With r²SCAN+rVV10, we obtain for TlCuOsCl6 (space group No. 5) an other spins edge below the valence band top of 0.33 eV and an other spins edge above the conduction band bottom of 1.74 eV.
Calculations on Rb2La2US6 (space group No. 12) with r²SCAN+rVV10 shifted to the HSE06 gap yield a refractive index at long wavelengths of 2.02, an electronic permittivity of 4.09, a refractive index at 589 nm of 2.09, a birefringence at long wavelengths of 0.150, a birefringence at 589 nm of 0.178 and an onset of direct absorption at 1 per μm of 3.47 eV.
With r²SCAN shifted to the HSE06 gap + SOC, we obtain for Ca3MgTe4 (space group No. 65) a refractive index at long wavelengths of 2.50, an electronic permittivity of 6.26, a refractive index at 589 nm of 2.70, a birefringence at long wavelengths of 0.006, a birefringence at 589 nm of 0.015 and an onset of direct absorption at 1 per μm of 2.69 eV.
With DFT (r2SCAN), we obtain for KCd2Zn2P3 (space group No. 166) a mean electron effective mass of 0.13 m_e.
Calculations on Zr2MnRh (space group No. 123) with DFT (r2SCAN) yield a quadrupole coupling size (Mn) of 1.69 MHz, a highest NQR line (Mn) of 0.506 MHz, a field gradient Vzz (Rh) of 3.48 ×10²¹ V/m² and a field gradient's asymmetry (Rh) of 0.00.
Calculations on Zr2Ag3In3 (space group No. 47) with DFT (r2SCAN) (remark: metallic, and in good metals electrons carry most of the heat) yield a bulk over shear modulus of 3.06, a longitudinal sound speed of 4.02 km/s, a transverse sound speed of 1.92 km/s, a mean sound speed of 2.15 km/s, a Debye temperature of 235 K and a minimum lattice thermal conductivity of 0.58 W/(m K).
With DFT (r2SCAN), we obtain for K4PaO5 (space group No. 2) an effective density of valence states at 300 K of 4.9e+20 per cm³, a distance to the next valence band of its spin of 0.02 eV and a distance to the valence top of the other spin of 0.16 eV.
With r²SCAN+rVV10, we obtain for Rb4LiI5 (space group R-3m) a calculated band gap of 4.3 eV.
With DFT (r2SCAN), we obtain for CaCuAlSi2 (space group No. 119) a states at the Fermi level per eV per atom of its element (Ca 3d) of 0.26, a states at the Fermi level per eV per atom of its element (Cu 3d) of 0.084, a states at the Fermi level per eV per atom of its element (Al 3p) of 0.12 and a states at the Fermi level per eV per atom of its element (Si 3p) of 0.18.
Calculations on Ag2Zr(SeO3)2F2 (space group No. 64) with hybrid DFT (HSE06) yield a calculated band gap of 3.8 eV. Measurements on it find a band gap of 3.12 eV (powder, 295 K, diffuse reflectance).
With DFT (r2SCAN), we obtain for MoFe2Ni (space group No. 123) a net magnetic moment of 0.5 μB/atom.
With r²SCAN+U, we obtain for SnV2(P2O7)2 (space group P1) a formation energy of -2.4 eV/atom.
Calculations on Ta3Ru4Sn (space group No. 47) with DFT (r2SCAN) yield a nearest neighbours (Ta–Ru) of 2.72 Å and a nearest neighbours (Ru–Sn) of 2.75 Å.
Calculations on TiNiP (space group No. 11) with DFT (r2SCAN) yield a nearest neighbours (Ni–P) of 2.24 Å and a nearest neighbours (Ti–P) of 2.43 Å.
With r²SCAN+rVV10 shifted to the HSE06 gap, we obtain for K2SnBr6 (space group P21/c) an onset of direct absorption at 1 per μm of 3.06 eV, a calculated onset above band gap of 0.24 eV, an onset of direct absorption at 10 per μm of 3.39 eV, a direct absorption at 589 nm of 0.00 per μm and an efficiency of an ideal solar cell 0.5 μm thick by direct absorption of 3.8 %.
With DFT (r2SCAN), we obtain for SrNi4Al8 (space group No. 139) a volume of 15 Å³/atom.
Calculations on NaAu(IO3)4 (space group P1) with DFT (r2SCAN) yield a formation energy of -0.4 eV/atom.
Calculations on CsBiCuF6 (space group No. 1) with r²SCAN+U yield an energy above hull of 62 meV/atom, a density of 4.91 g/cm³ and a formation energy with spin-orbit coupling of -2.375 eV/atom.
With DFT (r2SCAN), we obtain for Ag4AuZn10 (space group No. 12) a plasma frequency of 7.63 eV, a rms Fermi velocity of 11.4 ×10⁵ m/s, a resistivity times mean free path of 10.2 ×10⁻¹⁶ Ω m², a lowest plasma frequency of 7.41 eV, a highest plasma frequency of 7.87 eV and a resistivity times mean free path along best axis of 9.67 ×10⁻¹⁶ Ω m².
Calculations on KCdTiCl6 (space group No. 15) with r²SCAN+U+rVV10 yield a formation energy of -1.8 eV/atom.
With DFT (r2SCAN), we obtain for ScRh2B3 (space group No. 63) a mean Bader charge (Sc) of 1.69 e, a mean Bader charge (Rh) of -0.37 e and a mean Bader charge (B) of -0.32 e.
With DFT (r2SCAN), we obtain for MgRh3Si7 (space group No. 167) a permittivity at 633 nm (ε1) of 12 and a permittivity at 633 nm (ε2) of 19.
With r²SCAN+rVV10, we obtain for LiCa2PuTe4 (space group P2/m) a band centre from the valence band top (filled shells, Te 5p) of -2.00 eV.
With DFT (r2SCAN), we obtain for Ba4AgIn2 (space group I4/mmm) a volume of 42 Å³/atom.
With DFT (r2SCAN), we obtain for ThMgZn (space group P-62m) a field gradient Vzz (Th) of 25.0 ×10²¹ V/m², a field gradient's asymmetry (Th) of 0.05, a quadrupole coupling size (Th) of 1877 MHz, a highest NQR line (Th) of 563 MHz, a field gradient Vzz (Mg) of -0.38 ×10²¹ V/m² and a field gradient's asymmetry (Mg) of 0.64.
Calculations on C20H28NiS6 (space group P-1) with hybrid DFT (HSE06) yield a calculated least direct gap of 0.83 eV and a calculated band gap with spin-orbit coupling of 0.83 eV.
Calculations on NiMoO4·H2O (space group C2/c) with r²SCAN+U yield a net magnetic moment of 0.0 μB/atom.
Calculations on SrCuAl (space group No. 129) with DFT (r2SCAN) yield a formation energy of -0.2 eV/atom.
With DFT (r2SCAN), we obtain for VRuIr (space group Cmcm) an electrons per atom (filled shells, V 3d) of 3.9, a band centre from the Fermi level (filled shells, V 3d) of -1.95 eV, an electrons per atom (filled shells, Ru 4d) of 7.2, a band centre from the Fermi level (filled shells, Ru 4d) of -3.02 eV, an electrons per atom (filled shells, Ir 5d) of 7.9 and a band centre from the Fermi level (filled shells, Ir 5d) of -3.66 eV.
Calculations on Zr2TaGe2 (space group No. 127) with DFT (r2SCAN) yield an absorption of a small sphere in water (400 to 700 nm) of 13 μm²/μm³ and an absorption of a small sphere in water (700 to 1350 nm) of 5.5 μm²/μm³.
With DFT (r2SCAN), we obtain for YPtGa4 (space group No. 2) a formation energy of -0.6 eV/atom.
With DFT (r2SCAN), we obtain for La2AuIn (space group No. 225) (remark: metallic, and in good metals electrons carry most of the heat) a bulk over shear modulus of 4.12, a longitudinal sound speed of 3.01 km/s, a transverse sound speed of 1.29 km/s, a mean sound speed of 1.46 km/s, a Debye temperature of 141 K and a minimum lattice thermal conductivity of 0.33 W/(m K).